First-principles data

| compound | symmetry | case | theory | remark | static dielectric constant ε0 | measured |
|---|---|---|---|---|---|---|
| Cs3RhF6 | R-3 | - | DFT (r2SCAN) | - | 6.8 | - |
| Hf3ZrO8 | P-43m | - | DFT (PBEsol) | - | 33.3 | - |
| BeZn3Te4 | P-43m | - | DFT (PBEsol) | - | 10.7 | - |
| Cs2LiAlF6 | P-3m1 | - | r2SCAN+D3(BJ) | - | 6.8 | - |
| CsAlS2 | C2/c | - | DFT (PBEsol) | - | 7.9 | - |
| MgK2ZnH6 | Fm-3m | - | r2SCAN+D4 | - | 12.9 | - |
| RbAsTe2 | R3m | - | DFT (PBEsol) | doubtful | 42.0 | - |
| GaAl4P5 | I-4m2 | - | DFT (PBEsol) | - | 11.0 | - |
| CdN6 | C2 | [100] axis strained uniaxially by +2.4% | DFT (r2SCAN) | - | 8.1 | - |
| CaMg5P4 | P-3m1 | - | DFT (PBEsol) | - | 17.8 | - |
| NaInS2 | R3m | - | DFT (PBEsol) | - | 14.6 | - |
| MgLa2TiO6 | C2/m | - | DFT (r2SCAN) | - | 35.2 | MgLa2TiO6 (P21/c): static permittivity 27.6 (powder, microwave resonator) |
| Ac2SeSBr2 | P-4m2 | (001) plane strained biaxially by +0.5% | DFT (PBEsol) | - | 13.2 | - |
| Be2Zn2SeS3 | C2 | - | DFT (r2SCAN) | - | 8.2 | - |
| YGa2AlN4 | Pmm2 | cell parameters taken from ScGa2AlN4 | DFT (PBEsol) | - | 11.0 | - |
| CsTlBr2 | R-3m | - | DFT (PBEsol) | - | 11.0 | - |
| Li2KInCl6 | R-3 | - | DFT (r2SCAN) | - | 6.6 | - |
| Fr2CdTe2 | Ibam | cell parameters taken from Fr2ZnTe2 | DFT (PBEsol) | - | 8.6 | - |
| Ca2LaNbO6 | R3 | (0001) plane strained biaxially by -2% | DFT (r2SCAN) | - | 19.8 | unstrained Ca2LaNbO6 (P21/c): static permittivity 20.6 (ceramic, at 9.4 GHz) |
| strontium peroxide (SrO2) | Cmcm | (001) plane strained biaxially by +1% | r2SCAN+D3(BJ) | - | 6.5 | - |
| HgMg3S4 | R3m | - | DFT (PBEsol) | doubtful | 9.1 | - |
| potassium hexahydridosilicate (K2SiH6) | P-3m1 | - | DFT (PBEsol) | - | 7.1 | - |
| LiAgB2O4 | I-4 | - | DFT (PBEsol) | - | 12.5 | - |
| In3GaAlP5 | Cm | at 4 GPa | DFT (PBEsol) | - | 12.4 | - |
| magnesium orthosilicate (Mg2SiO4) | I-42d | under an applied pressure of 6 GPa | r2SCAN+D3(BJ)-ATM | - | 7.6 | Mg2SiO4 (forsterite, Pnma) at ambient pressure: static permittivity 6.22 (298 K) |
| RbCl2 | I4/mmm | on the lattice of CsCl2 | r2SCAN+D4 | - | 8.5 | - |
| FrGaS2 | C2/c | - | DFT (r2SCAN) | - | 7.7 | - |
| BeCd3Se2Te2 | Pmm2 | - | DFT (r2SCAN) | doubtful | 11.1 | - |
| GaAl6P4As3 | R3m | - | DFT (r2SCAN) | - | 10.1 | - |
| InAl3N4 | R3m | - | DFT (r2SCAN) | - | 9.1 | - |
| LuScAs2O8 | I-4m2 | strained +3% in shear between [001] and [100] | DFT (r2SCAN) | - | 11.6 | - |
| SrCaZr2O6 | Pmc21 | - | DFT (r2SCAN) | - | 35.6 | - |